Computed values

Within SevenNet-0 (machine-learned potential), the potassium gadolinium telluride KGdTe$_2$ [R$\bar{3}$m, #166] (uniaxial strain ε = +1.5% along [1$\bar{1}$00]) is found to have an atomic volume of 37.4 Å3/atom. Experimentally, unstrained KGdTe2 (R-3m) has a volume of 35.66 Å³/atom (diffraction).
ordered Sn$_{0.25}$Ge$_{0.75}$O$_2$ [C2/m, #12] was studied in LDA, where its computed band gap equals 1.23 eV.
the V-Cr-Pt compound VCrPt$_6$ [P$\bar{6}$m2, #187] was studied in r2SCAN, where its isotropic shear modulus μ (Hill approximation) equals 77.52 GPa, its Young's modulus E in the Hill approximation equals 210.6 GPa, its c$_{11}$ equals 392.2 GPa, its c$_{12}$ equals 185.9 GPa, its c$_{13}$ equals 182.6 GPa and its c$_{33}$ equals 349.8 GPa.
Within mBEEF, Na$_2$CsSbSe$_4$ [I$\bar{4}$2m, #121] (uniaxial strain ε = +0.8% along [100]) is found to have an atomic volume of 34.8 Å3/atom.